Calculated properties

Crystal & Symmetry & Case & measured & Theory & Remark & Workfunction [eV] \\
\hline
PbBi & - & (001) film, about 13 Å thick & - & GGA-PBEsol & - & 3.92 \\
orthorhombic osmium diboride & - & (100) facet, 4.3 Å slab & - & GGA-PBEsol & - & 5.11 \\
HgSiCSe & R3m, #160 & isolated sheet, layer count 2 & - & PBE+D3(BJ) & - & 3.98 \\
HfSnS$_2$Se$_2$ & P2/m, #10 & isolated sheet, layer count 2 & - & LDA & - & 6.10 \\
sodium bismuthide & Fm$\bar{3}$m, #225 & (110) facet, 16.1 Å slab & - & GGA-PBEsol & - & 3.32 \\
ruthenium diboride & Pmmn, #59 & (100) facet, 7.1 Å slab & - & r²SCAN & - & 4.87 \\
silver indium selenide & P4/nmm, #129 & (100) facet, 3.9 Å slab & - & GGA-PBEsol & - & 4.37 \\
La$_3$Sc & P6$_3$/mmc, #194 & (0001) facet, 8.5 Å slab & - & LDA & - & 3.40 \\
PtNiGeSi & Pmn2$_1$, #31 & (100) facet, 7.0 Å slab & - & GGA-PBEsol & - & 4.84 \\
titanium & P6/mmm, #191 & (11$\bar{2}$0) facet, 11.3 Å slab & Ti (P63/mmc): work function = 4.33 eV & GGA-PBEsol & - & 4.50 \\
hcp lithium & P6$_3$/mmc, #194 & (0001) facet, 15.0 Å slab & Li (phase not stated): work function = 2.9 eV (polycrystal, not well substantiated, field emission) & r²SCAN & - & 3.26 \\
NbCrC & P4/nmm, #129 & (100) facet, 4.6 Å slab & - & GGA-PBEsol & doubtful & 4.04 \\